DFT results

As measured, In0.25Ga0.75N (alloy, P63mc) has a band gap of 2.55 eV (film, 105 nm, 295 K, optical transmission). Within DD-RSH-CAM, the point defect V_Ga^{×} (site 1 of 2) in ordered In0.25Ga0.75N (Pmm2, no. 25) (32-atom host supercell) (remark: doubtful) is found to have a calculated widest band gap in the vicinity of the Fermi level of 1.441 eV.
Measurements on undoped ZrV2O7 (Pa-3) find an optical gap of 2.05 eV (ceramic, 298 K, UV-vis absorption). Within DD-r2SCANH, the point defect Fe_Zr in ZrV2O7 (zirconium vanadium oxide) (Pa-3, no. 205) (1 of 4 replaced) (remark: doubtful) is found to have a calculated widest band gap in the vicinity of the Fermi level of 2.901 eV and a calculated HOMO-LUMO energy gap ΔEHL of 2.901 eV.